DFT results

| Formula | Space group | Functional | Remark | Result | lab value |
|---|---|---|---|---|---|
| CaNiUS3 | Cmcm | HSE06 hybrid DFT | - | computed direct band gap 1.15 eV | - |
| BaCdGa4O8 | Imm2, no. 44 | HSE06 hybrid DFT | - | computed direct band gap 4.10 eV; bandgap calculated with spin–orbit coupling (SOC) 4.05 eV | - |
| Lu3Mg2VS8 | R-3m, no. 166 | HSE06 hybrid DFT | - | computed direct band gap 2.14 eV | - |
| YbCd4O(BO3)3 | Cm | HSE06 hybrid DFT | - | computed direct band gap 3.88 eV | - |
| Ca2AcPaSb4 | P2/m, no. 10 | HSE06 hybrid DFT | - | computed direct band gap 0.54 eV; bandgap calculated with spin–orbit coupling (SOC) 0.32 eV; computed SOC-corrected minimum direct gap 0.32 eV | - |
| PrMoO4Br | P-1, no. 2 | HSE06 hybrid DFT | 4f levels left out | computed direct band gap 3.49 eV | - |
| Cr(NH3)2HP2O7·3H2O | P-1 | HSE06 hybrid DFT | - | computed direct band gap 5.87 eV | - |
| CeMo3(BO3)4 | R32, no. 155 | HSE06 hybrid DFT | - | computed direct band gap 3.99 eV | - |
| C22H24O16Pr2 | P-1, no. 2 | HSE06 hybrid DFT | 4f levels left out | computed direct band gap 4.68 eV | - |
| RbBiNiCl6 | P312, no. 149 | HSE06 hybrid DFT | - | computed direct band gap 4.08 eV; bandgap calculated with spin–orbit coupling (SOC) 3.91 eV | - |
| Cs2SrZnCl6 | Fm-3m, no. 225 | HSE06 hybrid DFT | - | computed direct band gap 5.86 eV; bandgap calculated with spin–orbit coupling (SOC) 5.84 eV | - |
| CaMnTeO6 | P312, no. 149 | GW (G₀W₀@r2SCAN) | - | computed direct band gap 4.49 eV; bandgap calculated with spin–orbit coupling (SOC) 4.40 eV; quasiparticle renormalization factor Z at the VBM 0.72; quasiparticle weight at the conduction band minimum 0.72 | - |
| CsKCdBr4 | P21/m | HSE06 hybrid DFT | - | computed direct band gap 4.44 eV; bandgap calculated with spin–orbit coupling (SOC) 4.37 eV | - |
| MnO2 | R-3m, no. 166 | HSE06 hybrid DFT | - | computed direct band gap 3.64 eV | MnO2 (β, P42/mnm): band gap 0.26 eV |
| SiO2 | Cc, no. 9 | HSE06 hybrid DFT | - | computed direct band gap 7.50 eV; bandgap calculated with spin–orbit coupling (SOC) 7.50 eV | SiO2 (P42/mnm): optical gap 8.75 eV (single crystal, 290 K, optical absorption threshold); SiO2 (phase not stated): band gap 9.0 eV (indirect) |
| Rb2Au2UTe4 | C2/m, no. 12 | HSE06 hybrid DFT | - | computed direct band gap 1.42 eV | - |
| FrNH2 | P21/m, no. 11 | HSE06 hybrid DFT | - | computed direct band gap 2.67 eV; bandgap calculated with spin–orbit coupling (SOC) 2.65 eV; computed SOC-corrected minimum direct gap 2.65 eV | - |
| C11H8AgN5O3 | P-1, no. 2 | HSE06 hybrid DFT | - | computed direct band gap 3.44 eV; bandgap calculated with spin–orbit coupling (SOC) 3.39 eV | - |
| EuGa2Br8 | C2/m, no. 12 | HSE06 hybrid DFT | - | computed direct band gap 2.57 eV | - |
| Nb2O3 | R-3, no. 148 | HSE06 hybrid DFT | - | computed direct band gap 0.62 eV; bandgap calculated with spin–orbit coupling (SOC) 0.49 eV | - |
| K2CaPu3O12 | C2/m, no. 12 | HSE06 hybrid DFT | - | computed direct band gap 2.64 eV | - |
| ZnSc2O4 | Fd-3m, no. 227 | GW (G₀W₀@r2SCAN) | - | computed direct band gap 5.58 eV; quasiparticle renormalization factor Z at the VBM 0.77; quasiparticle weight at the conduction band minimum 0.82; bandgap calculated with spin–orbit coupling (SOC) 5.57 eV; computed SOC-corrected minimum direct gap 5.57 eV | - |
| Cs2NaSbBr6 | Fm-3m, no. 225 | HSE06 hybrid DFT | - | computed direct band gap 3.41 eV; bandgap calculated with spin–orbit coupling (SOC) 3.08 eV; computed SOC-corrected minimum direct gap 3.32 eV | - |
| RbSrIrH6 | F-43m, no. 216 | HSE06 hybrid DFT | - | computed direct band gap 4.48 eV; bandgap calculated with spin–orbit coupling (SOC) 4.06 eV; computed SOC-corrected minimum direct gap 4.17 eV | - |